D022 Pd$_3$Nb | WC (remark: without LO-TO splitting) | highest-frequency Γ mode without LO–TO splitting 213 cm⁻¹
CuLiNaPS$_4$ (#82), +1.6% equibiaxial strain in (001) | LDA | computed energy band gap 1.85 eV
Ni$_4$ZrTiHfSb$_4$ (#82) | PET-OMat-S (machine-learned potential) | bulk modulus K 104 GPa
beta-V$_2$O$_5$, +2.4% equibiaxial strain in (001) | PET-OMAD-S+D3(BJ) (machine-learned potential) | volume 11.2 A^3/atom [lab value: unstrained V2O5 (Pmmn): volume = 12.80 Å³/atom (292 K, diffraction)]
Nb$_2$TaSe$_6$H$_3$ (#8) | rVV10 (remark: without LO-TO splitting) | highest-frequency Γ mode without LO–TO splitting 1216 cm⁻¹
TeSe$_3$O$_8$ (#40), uniaxially strained by -1% along [010] | SCAN+rVV10 | volume 14.6 A^3/atom
TiSc (#164), SL with (m, n) = (4, 4) | r²SCAN (remark: doubtful) | enthalpy of formation 0.06 eV atom⁻¹
Pr2Sn2O5S2 (I4/mmm) | MACE-MPA-0 (machine-learned potential) | bulk modulus K 115 GPa
GaAgSe$_2$O$_8$ (#12), lattice fixed to that of AgInSe$_2$O$_8$ | HSE | computed min. direct gap 3.148 eV
ScSbO4 (Cmmm), +1.6% uniaxial strain along [010] | r²SCAN | lowest optical phonon frequency at Γ (imaginary shown as negative) 127.9 cm⁻¹ | orientation-averaged phonon thermal conductivity at 300 K 32.61 W/mK | orientation-averaged phonon thermal conductivity at 300 K for isotopically pure material 32.79 W/mK
LuSc2S3 (P-3m1) | GGA-PBEsol | enthalpy of formation -2.00 eV atom⁻¹
WTi$_2$Ge$_2$Si$_4$ (#21) | r²SCAN | bulk resistivity at room temperature 18.5 μΩ-cm